Computed values

formula & symmetry & case & theory & remark & result & expt. \\
\hline
TaMo2C2 & #166 & - & PBEsol & - & volume per atom 11.8 Å3/atom & - \\
Zr2TiCo2Si3 & #36 & - & vdW-DF-C09 & - & density of electronic states g(E) within roughly 0.4 eV on either side of the Fermi level 0.784 states/eV per atom & - \\
Sr2CaGa2As4 & #12 & -2.4% (001) biaxial strain & r2SCAN & - & cell parameter a 15.30 Å; b 4.015 Å; cell parameter along the c axis 7.570 Å; calculated density 4.931 g/cm³; nearest-neighbor distance averaged over all atoms 2.658 Å; shortest Ca–neighbor distance in the first coordination shell 2.946 Å & - \\
LiCoFeO3 & C2 & - & rigid-ion Morse (force field) & doubtful & volume per atom 8.8 Å3/atom & - \\
PdNb2Se6 & #12 & -0.75% (100) biaxial strain & rev-vdW-DF2 & - & volume per atom 21.4 Å3/atom & - \\
C2H4N4 & #14 & at p = 0.5 GPa & rVV10 & - & me* 0.96 m₀ & - \\
ZrTeSe & #1 & P1-ordered, unlike-pair fraction 67% & BLYP & - & density of electronic states g(E) within roughly 0.4 eV on either side of the Fermi level 0.325 states/eV per atom & - \\
SeOCl2 & #11 & at p = 0.5 GPa & HSEsol & - & calculated energy gap 3.82 eV & - \\
Sr3Sc2ZrO9 & #164 & - & PBEsol & - & ΔHf -3.02 eV per atom & - \\
MnCo2InN & #123 & - & MACE-MPA-0 (machine-learned potential) & - & compression modulus 174 GPa & - \\
Ba2Ag3Se2Te2 & #139 & - & vdW-DF-cx & - & volume per atom 29.0 Å3/atom & - \\
MgSbAlTe4 & I-4 & - & mTASK & - & me* 0.52 m₀ & - \\
Co3Ga2Al & #139 & I4/mmm-ordered, unlike-pair fraction 67% & r2SCAN & - & calculated density 8.334 g/cm³; nearest-neighbor distance averaged over all atoms 2.453 Å; cell parameter a 4.009 Å; cell parameter along the c axis 17.02 Å & - \\
KSeO4 & #2 & uniaxially strained by +0.75% along [100] & r2SCAN & - & energy difference ΔE with respect to the unstrained lattice -0.010 meV/atom; σ_uniaxial (tensile > 0) 0.119 GPa & - \\
CuZn2Ge & #194 & - & vdW-DF-C09 & - & density of electronic states g(E) within roughly 0.2 eV on either side of the Fermi level 0.321 states/eV per atom & - \\
BaCuSb & #194 & - & HSE06 & - & calculated energy gap 0.20 eV & - \\
cesium uranyl chloride & #12 & +1.5% (010) biaxial strain & HSE06 & - & calculated energy gap 4.22 eV & - \\
Nb2Mn4GeSi & P4/mmm & - & PBEsol & - & compression modulus 233 GPa & - \\
CaSF6 & C2/m & - & r2SCAN & - & calculated direct band gap 4.329 eV & - \\
Y2MnZrS6 & #146 & +1.6% (10-10) biaxial strain & HSE06 & - & magnetization M 0.50 Bohr magnetons per atom & - \\
SnZn2SeTe2 & P3m1 & - & HSE06 & - & calculated direct band gap 1.455 eV & - \\
Co5CuAl4 & #123 & - & LDA & doubtful: it includes the strain energy of another functional's geometry & ΔHf -0.49 eV per atom & - \\
LuMoN3 & #40 & - & BEEF-vdW & - & volume per atom 14.4 Å3/atom & - \\
Sn2Ge2SSeTe2 & #160 & - & PET-OMat-S (machine-learned potential) & - & single-crystal elastic constant C44 19.65 GPa; νH 0.268; polycrystalline longitudinal elastic wave velocity vl 2.971 km s⁻¹; transverse elastic wave velocity in the polycrystal 1.672 km s⁻¹; Debye temperature from elastic constants 183.2 K & - \\
C40 VSi2 & P6422 & - & MACE-MPA-0 (machine-learned potential) & - & volume per atom 12.6 Å3/atom & volume = 12.82 Å³/atom (diffraction) \\
Ti3Ru3IrPt2Sn3 & #44 & uniaxially strained by +0.75% along [100] & MACE-MPA-0 (machine-learned potential) & - & energy difference ΔE with respect to the unstrained lattice 0.402 meV/atom; σ_uniaxial (tensile > 0) 1.074 GPa & - \\
LaFeSi3 & I4mm & -1.5% uniaxial strain along [110] & PBEsol & - & density of electronic states g(E) within roughly 0.2 eV on either side of the Fermi level 0.446 states/eV per atom; energy difference ΔE with respect to the unstrained lattice 2.223 meV/atom; σ_uniaxial (tensile > 0) -2.909 GPa & - \\
In4Hf2PbO12 & P1 & - & r2SCAN & - & volume per atom 12.5 Å3/atom & - \\
Ti2Mn2Rh2AlGe & #115 & - & PBEsol & - & ΔHf -0.64 eV per atom & - \\
BaAu3Ni2 & #191 & - & MS1 & doubtful: the cells may be in different spin or electronic states, so their differences needn't come from the stated change & density of electronic states g(E) within roughly 0.2 eV on either side of the Fermi level 0.550 states/eV per atom & - \\
Ti2Pt3Rh3 & #166 & - & PBEsol & - & volume per atom 14.2 Å3/atom & - \\
W3B4 & #71 & - & WC & - & density of electronic states g(E) within roughly 0.2 eV on either side of the Fermi level 0.378 states/eV per atom & - \\